Calculated properties

Formula  Space group  Case  Method  Remark  Result  experimental value
TiNbSi2As2  P4mm  -  DFT-PBEsol  without LO-TO splitting  maximum zone-center phonon frequency (no LO-TO splitting) 425 cm⁻¹  -
CaK₂IBr₃  Cm  [010] axis strained by +3%, remaining dimensions unchanged  hybrid DFT (HSE06)  -  computed E_g^dir 4.653 eV  -
ordered Cd₀.₂Zn₀.₈Se  I4̄m2  -  hybrid DFT (HSE06)  -  computed E_g^dir 2.068 eV  Cd0.2Zn0.8Se (alloy, zincblende, F-43m): band gap = 2.37 eV (film, 300 K, spectroscopic ellipsometry)
Sn2TeSe6  P-31m  -  SCAN  doubtful: it includes the strain energy of another functional's geometry  E_f -0.23 eV atom⁻¹  -
ordered PbS₀.₅Se₀.₅  I4₁/amd  pressure: 2 GPa  DFT (r2SCAN)  -  frequency of the lowest Γ-point optical mode (negative values denote imaginary frequencies) 30.87 cm⁻¹  -
BiCa₂Br  R3̄m  uniaxially strained by +2% along [0001]  r2SCAN+SOC  -  computed bandgap 0.54 eV  -
SnPb₂SiAs₄  I4̄  -  HISS  -  computed E_g^dir 0.654 eV; direction-averaged hole mass m_h (harmonic mean) 0.416 m0  -
ZrCaSiGeO₇  P1  -  DSH  -  computed bandgap 8.24 eV  -
Bi₃Rh₄Nb₄Sb  P4̄3m  -  hybrid DFT (HSE06)  -  net magnetic moment μ 0.33 μB/atom  -
Mg2Sc2Cd3Zn  P-4m2  -  DFT (LDA)  -  average DOS within approximately ±0.2 eV of the Fermi level 0.390 states/eV per atom  -
BiLiK₂  Cmcm  -  hybrid DFT (HSE06)  -  density ρ 3.252 g/cm^3; mean nearest-neighbour (NN) spacing 3.191 Å; a-axis lattice constant 10.74 Å; b 8.764 Å; lattice parameter c 6.383 Å; mean bond length at the K site for 15-fold coordination 4.038 Å  -
ZnAlLa₂  Cmmm  -  hybrid DFT (HSE06)  -  average DOS within approximately ±0.4 eV of the Fermi level 0.638 states/eV per atom; largest normal-mode wavenumber at the simulation cell's Brillouin-zone center 232.1 cm⁻¹  -
InSc₂LaN  P4/mmm  -  AM05  -  E_f -1.03 eV atom⁻¹  -
LiO₈  Cm  +4.5% [010]/[100] shear strain  DFT (r2SCAN)  doubtful: the cells may differ in a second way, such as a distortion that only some of them made, so their differences needn't come from the stated change; without LO-TO splitting  maximum zone-center phonon frequency (no LO-TO splitting) 1539 cm⁻¹  -
VIr  Pmma  on the lattice of CrIr  DFT (r2SCAN)  -  mean nearest-neighbour (NN) spacing 2.551 Å; average V-site bond length (12 nearest neighbors) 2.626 Å  -
Pd₂Ti  I4/mmm  uniaxially strained by -3% along [001]  MEAM (force field)  without LO-TO splitting  maximum zone-center phonon frequency (no LO-TO splitting) 289 cm⁻¹  -
MoCl₆  P3̄1m  pressure: 1 GPa  LDA (VWN)  -  computed E_g^dir 0.999 eV  -
cubic cadmium sulfide  F4̄3m  uniaxially strained by +2% along [001]  Stillinger-Weber (force field)  -  elastic strain energy 2.722 meV/atom; σ (uniaxial, tension positive) 1.763 GPa  -
In₂AlGa₂N₅  R3m  -  DFT (r2SCAN)  -  atomic volume 12.8 Å³/atom  -
SnCu₅  C2  -  DFT (LDA)  -  computed bandgap 0.00 eV  SnCu5 (phase not stated): band gap = 0 eV (metallic, no gap)
Rb₃FrTeSe  I2₁2₁2₁  -  HSE03  -  mixing energy relative to FrRb₃Te₂ and FrRb₃Se₂ in the P4̄m2 structure 5.940 meV/atom  -
Ag₄Ru  R3̄m  -  MACE-MPA-0 (machine-learned potential)  -  B_0 108 GPa  -
SnCu₄Co  F4̄3m  -  MS1  not the ground state; doubtful: the cell isn't fully relaxed  E_f 0.18 eV atom⁻¹  -
LaSrS₂F  P4/nmm  -  DFT-PBEsol  -  computed E_g^dir 0.204 eV  -
ScInZnSe3  Cmcm  +1% biaxial strain in the (010) plane  r2SCAN+rVV10  -  elastic strain energy 1.349 meV/atom; avg. in-plane stress (+ = tension) 0.883 GPa  -
MoW₂VSi₈  Pmmm  -  DFT-PBEsol  -  atomic volume 13.1 Å³/atom  -
Pt₆SrB₂  P6/mmm  -  DFT-PBEsol  -  E_f -0.53 eV atom⁻¹  -
AlNaCs₂Br₃F₃  Fmm2  -  MS0  -  E_f -2.42 eV atom⁻¹  -
Ga4B3Sb7  R3m  -  r2SCAN+D3(BJ)-ATM  -  atomic volume 23.8 Å³/atom  -
ZrSi₂C₃  Imm2  uniaxially strained by -3% along [010]  AM05  -  elastic strain energy 6.694 meV/atom; σ (uniaxial, tension positive) -5.828 GPa  -
palladium  Fm3̄m  -1.6% (110) biaxial strain  DFT-PBEsol  -  electron-phonon resistivity at 300 K 7.3 μΩ·cm  unstrained Pd (Fm-3m): resistivity = 10.8 μΩ cm (bulk value)
LiZnPO4  I-4  +0.5% uniaxial strain along [100]  MACE-MPA-0 (machine-learned potential)  -  elastic strain energy 0.059 meV/atom; σ (uniaxial, tension positive) 0.307 GPa  -